Simulation summary

When Cs2TlAgBr6 (Fm-3m) is measured, the band gap is 0.95 eV. LAK gives Cs2TlAgBr6 [Fm-3m] a calculated VBM–CBM gap of 0.00 eV. HSE06+D3 predicts that ferrous metasilicate [Pbca, No. 61] (remark: D3 may have made this false) has a calculated VBM–CBM gap of 3.27 eV. HISS gives cubic strontium fluoride [Fm-3m, No. 225] (single point on the r2SCAN geometry) a calculated VBM–CBM gap of 10.15 eV. G₀W₀@r2SCAN, plus r2SCAN's shift by spin-orbit coupling predicts that calcium tungstate [I4_1/a, No. 88] (single point on the r2SCAN geometry) has a calculated VBM–CBM gap of 6.52 eV. As measured, AgBiP2Se6 (R-3) has a band gap of 1.6 eV (an indirect gap, at 20 K, by optical transmission, on a thin flake). r2SCAN with spin-orbit coupling predicts that AgBiP2Se6 [R-3, No. 148] (r2SCAN+rVV10 optimized structure) has a calculated VBM–CBM gap of 1.29 eV. Experimentally, SnS2 (P-3m1) has a band gap of 2.28 eV (single crystal, XPS and inverse photoemission). r2SCANh predicts that 2H-SnS2 [P-3m1] (on the r2SCAN+rVV10 structure) has a calculated VBM–CBM gap of 2.33 eV. When CeVO4 (I41/amd) is measured, the band gap is 1.8 eV (powder, diffuse reflectance). B3LYP gives zircon-type cerium vanadate a calculated VBM–CBM gap of 2.44 eV. Experimentally, MnF2 (P42/mnm) has a band gap of 9.0 eV (rutile). LC-ωPBE gives rutile-type manganese(II) fluoride (based on the r²SCAN + U crystal structure) a calculated VBM–CBM gap of 10.35 eV.